Na2S2O3 (P21/c): theory against experiment

Volume. Calculations give 15.54 Å³/atom with r²SCAN. Measurements give 16.00 Å³/atom (diffraction) and 15.81 Å³/atom (diffraction).

Density. Calculations give 2.41 g/cm³ with r²SCAN. Experiment gives 2.345 g/cm³ and 2.3 g/cm³.

Formation energy. Calculations give -1.585 eV/atom with r²SCAN. In the lab it is -1117 kJ/mol, or -1.654 eV/atom (formation enthalpy, monoclinic, 298 K), -1123.7 kJ/mol, or -1.6638 eV/atom (formation enthalpy, 298 K), -1123 kJ/mol, or -1.6627 eV/atom (formation enthalpy, 298 K) and -256.3 kcal/mol, or -1.588 eV/atom (formation enthalpy).